{"formula": "BaHSCl", "sg": "P6₃mc", "xc": "hybrid DFT (HSE06)", "calculated electronic band gap [eV]": 4.9}
{"formula": "In₇PAs₆", "sg": "R3m", "xc": "r2SCAN+D3(BJ)-ATM", "calculated electronic band gap [eV]": 0.2}
{"formula": "CsInS₂", "sg": "C2/c", "xc": "GW (G0W0@HSE06)", "calculated electronic band gap [eV]": 4.4}
{"formula": "MAX-phase Mo₂GaC", "xc": "AM05", "calculated electronic band gap [eV]": 0.0, "measured": "band gap = 0 eV (MAX phase, a metal, no gap)"}
{"formula": "HfAuAl", "sg": "F4̄3m", "case": "(001) plane strained biaxially by -0.5%", "xc": "DFT (PBEsol)", "calculated electronic band gap [eV]": 0.6}
{"formula": "TiSiC₂", "sg": "P6₃mc", "xc": "DFT (PBEsol)", "calculated electronic band gap [eV]": 1.0}
{"formula": "ordered Cd₀.₆Zn₀.₄Se₀.₄Te₀.₆", "sg": "R3m", "xc": "hybrid DFT (HSE06)", "calculated electronic band gap [eV]": 1.2}
{"formula": "HgTl₂PbBr₄", "sg": "C2/m", "case": "(010) plane strained biaxially by -1.5%", "xc": "hybrid DFT (HSE06)", "calculated electronic band gap [eV]": 2.4}
{"formula": "Cs₃Ag₂Cl", "sg": "P4/mmm", "xc": "hybrid DFT (HSE06)", "calculated electronic band gap [eV]": 0.3}
{"formula": "boron selenide", "sg": "Cmc2₁", "xc": "hybrid DFT (HSE06)", "calculated electronic band gap [eV]": 2.7}
{"formula": "Mg2GeO4", "sg": "P-3m1", "case": "on the lattice of Mg2SiO4", "xc": "v2-sregTM", "calculated electronic band gap [eV]": 4.2, "measured": "Mg2GeO4 (spinel, Fd-3m): optical gap = 5.1 eV (film, spectroscopic ellipsometry)"}
{"formula": "Li₃ScAs₂", "sg": "P3̄m1", "case": "lattice parameters set to Li₃YAs₂ values", "xc": "DFT (PBEsol)", "calculated electronic band gap [eV]": 0.0}
{"formula": "RbCsAgAu₃P₂", "sg": "Cm", "xc": "HISS+SOC", "calculated electronic band gap [eV]": 1.5}
{"formula": "TiW₄", "sg": "I4/m", "xc": "DFT (r2SCAN)", "calculated electronic band gap [eV]": 0.0}
{"formula": "Cd5Se3Te2", "sg": "C2/m", "xc": "HISS+SOC", "calculated electronic band gap [eV]": 0.0, "measured": "CdSe0.6Te0.4 (hexagonal, P63mc): band gap = 1.55 eV (film, optical absorption)"}
{"formula": "LaCu₂Zn₂", "sg": "I4/mmm", "case": "biaxially strained by +3% in the (110) plane, cell otherwise fixed", "xc": "hybrid DFT (HSE06)", "calculated electronic band gap [eV]": 0.0}
{"formula": "wurtzite zinc selenide", "case": "(112̄0) plane strained biaxially by -1%", "xc": "DFT (PBEsol)", "calculated electronic band gap [eV]": 1.3, "measured": "unstrained ZnSe (wurtzite, P63mc): band gap = 2.8 eV (0 K, direct)"}
{"formula": "ordered AgGaS₀.₅Se₁.₅", "sg": "C2", "xc": "DFT (r2SCAN)", "calculated electronic band gap [eV]": 1.1}
{"formula": "AuAlSe₂", "sg": "P4₂/m", "xc": "evGW@r2SCAN", "calculated electronic band gap [eV]": 4.5}
{"formula": "Pt3Ge2", "sg": "Cmcm", "xc": "hybrid DFT (HSE06)", "calculated electronic band gap [eV]": 0.0}
{"formula": "Al₃B₃As₄Sb₂", "sg": "P3m1", "xc": "r2SCAN+SOC", "calculated electronic band gap [eV]": 0.0}
{"formula": "Pb₂BiNbO₆", "sg": "R3", "case": "lattice parameters set to Sn₂BiNbO₆ values", "xc": "r2SCAN+rVV10", "calculated electronic band gap [eV]": 2.5}
{"formula": "Nb₂VSi₂", "sg": "P4/mbm", "xc": "MS-PBEl", "calculated electronic band gap [eV]": 0.0}
{"formula": "ScLaPt₂Al₂", "sg": "P3̄m1", "case": "at 8 GPa", "xc": "DFT (PBEsol)", "calculated electronic band gap [eV]": 0.0}